Calculated properties

With GFN1-xTB (tight binding), we obtain for In substituting for Mo (site 1 of 4) in MoSSe [P3m1] (1 in 12) (remark: doubtful: it relaxed to a cell whose proportions differ from the given one's by over 8%) a calculated energy gap between occupied and unoccupied states of 0.000 eV.
Calculations on As substituting for Se in rock-salt CaSe [Fm-3m] (1 in 16) with PBE yield a unit-cell edge length a of 5.969 Å, a mean distance between the dopant and its 6 nearest neighbours of 2.988 Å and a per-atom volume change ΔV/V_0 of 0.231 %.
Calculations on the MoNb (110) surface [I4₁/amd, No. 141] (9.0 Å thick film) with PET-OMat-S (machine-learned potential) yield a surface energy σ of 2.42 J m⁻².
With HSE03, we obtain for the Pb₃S₂Se (10-10) surface [P-3m1, No. 164] (14.6 Å thick film) a calculated energy gap of 1.11 eV.
Calculations on a neutral missing Si atom in GeSiO₄ [P2₁, No. 4] (supercell of 24 atoms) with PBEsol yield a calculated largest spacing between adjacent energy levels near the Fermi level of 2.012 eV and a calculated energy gap between occupied and unoccupied states of 1.062 eV.
With HSE06, we obtain for a (001) slab of CuP₂ (copper diphosphide) [P2₁/c, No. 14] (13.7 Å thick film) (remark: doubtful: the step to a band edge, which was taken from another method's bands, may not hold here) a calculated energy gap of 0.47 eV. Experimentally, bulk CuP2 (P21/c) has a band gap of 1.55 eV (optical absorption edge at room temperature).
With r2SCAN+rVV10, we obtain for AgW₃ [Cmmm, No. 65] a density of states N(E) averaged over approximately E_F ± 0.2 eV of 0.574 states/eV per atom and an average band velocity magnitude at E_F of 5.563 10⁵ m/s.
Calculations on a nanosheet of BiSb₅Te₉ [Cm, No. 8] (1-layer slab) with r2SCAN+D3(BJ) yield an energy of cleavage of 0.32 J m⁻².
Calculations on scheelite-type ZnCaF₄ with HSE06@PBE yield a calculated largest spacing between adjacent energy levels near the Fermi level of 7.493 eV and a calculated energy gap between occupied and unoccupied states of 7.493 eV.
With PBEsol, we obtain for the (110) surface of InN [F-43m] (3.5 Å film) a calculated energy gap of 1.16 eV. Experimentally, bulk InN (zincblende, F-43m) has a band gap of 0.61 eV (direct).
Calculations on chalcopyrite copper indium diselenide [I-42d, No. 122] with PBEsol yield an atomic volume of 24.1 Å3/atom. Experiment gives it a volume of 24.24 Å³/atom (diffraction).
Calculations on a Bi-on-Si substitution in EuGe2-type calcium disilicide (1/18 substitution) with PBE yield a density of states N(E) averaged over approximately E_F ± 0.4 eV of 0.227 states/eV per atom.